Computed values

Formula; Space group; System; Theory; Remark; Result; observed
polar orthorhombic zirconium(IV) oxide; -; -; SevenNet-0 (machine-learned potential); -; mean atomic volume 12 Å^3/atom; volume 11.28 Å³/atom (diffraction)
Bi3SbS2Te4; -; nanosheet; HSEsol; doubtful; ionization energy 5.6 eV; -
ordered In0.5Ga0.5AlO3; No. 146; -; PBE+D3; doubtful; hole eff. mass (directional harmonic avg.) 2.023 mₑ; -
HfSnSe4; P-3m1; neutral H interstitial, 24-atom cell, from the pure elements; PET-OMat-S+D3(BJ) (machine-learned potential); -; defect formation enthalpy ΔHf 0.5 eV; -
ordered Ga0.5Al0.5P0.5Sb0.5; No. 160; neutral antimony monovacancy, 28-atom cell, from the pure elements; SevenNet-l3i5 (machine-learned potential); -; defect formation enthalpy ΔHf 1.7 eV; -
hübnerite (manganese tungsten oxide); -; (001) surface, 5.0 Å film; PBE+U; -; maximum site-projected spin moment 4.463 μB; -
Zr5Al2C3; No. 12; neutral interstitial boron, 30-atom cell, from the pure elements; PBE; doubtful: it includes the strain energy of another functional's geometry; defect formation enthalpy ΔHf -0.2 eV; -
KC (100); No. 71; 7.0 Å film; HSE03; -; calculated smallest direct gap 3.757 eV; -
Ti2VC3 (001); No. 71; 18.0 Å film; PBE; doubtful: it includes the strain energy of another functional's geometry; surface formation energy 3.4 J/m2; -
Ta3VO10; No. 6; oxygen-site nitrogen (site 6 of 10), 5% N; PBE0; -; "calculated largest eigenvalue gap in the neighborhood of the Fermi level 2.207 eV; calculated HOMO-LUMO gap 2.207 eV; total spin magnetic moment of the cell 1 μB; maximum site-projected spin moment 0.568 μB"; -
LiAgF2; No. 194; -; HSE06@PBE; -; calculated band gap Eg 3.5 eV; -
HCdOCl (11-20); No. 186; 3.7 Å film; r2SCAN; -; ionization energy 7.8 eV; -
ordered Ge0.5Si0.5O2; No. 5; -; r2SCAN; -; "cell parameter a 8.972 Å; length of lattice vector b 5.000 Å; c-axis lattice parameter 8.934 Å; density 2.944 g/cm3; mean nearest-neighbour distance 1.668 Å; β angle of the conventional unit cell 112.0 degrees"; -
WS2; -; neutral S vacancy in a sheet, 36-atom cell; HSEsol; -; electron affinity χ 4.2 eV; -
TiIrO4 (010); No. 65; 9.7 Å film; r2SCAN; -; WF 6.0 eV; -
GaAlO3 (100); No. 31; 9.2 Å film; PBEsol; -; "mean nearest-neighbour distance 1.759 Å; z_max − z_min of the slab's atomic positions 8.154 Å; minimum interatomic distance 1.713 Å"; -
ordered ZnSe0.5S0.5 (11-20); No. 156; 5.8 Å film; PBE; doubtful: it includes the strain energy of another functional's geometry; surface formation energy 0.4 J/m2; -
Hf5C2N3 (100); No. 166; 8.4 Å film; PET-OMAD-S (machine-learned potential); -; surface formation energy 3.7 J/m2; -
ordered Ga0.2Al0.8As; No. 8; -; PBEsol; -; enthalpy of formation -0.4 eV atom⁻¹; -
LaNi2B2C (lanthanum nickel borocarbide); No. 139; neutral lanthanum monovacancy, 30-atom cell; LAK; -; density of states within about 0.4 eV of the Fermi energy 0.290 states/eV per atom; -
orthorhombic zinc silicon nitride; No. 33; -; PBE+D3(BJ); -; calculated band gap Eg 3.4 eV; -
CuPt-ordered Ga0.5Al0.5As (11-20); -; 10.1 Å film; PBE+D3; doubtful: it includes the strain energy of another functional's geometry; surface formation energy 0.8 J/m2; -
ordered LaB2O4Br0.5Cl0.5; No. 1; -; HSE06@PBE; -; calculated band gap Eg 6.6 eV; -
Pt2GeSi; Pmn21; (100) surface, 7.3 Å film; LDA; doubtful: it includes the strain energy of another functional's geometry; surface formation energy 1.6 J/m2; -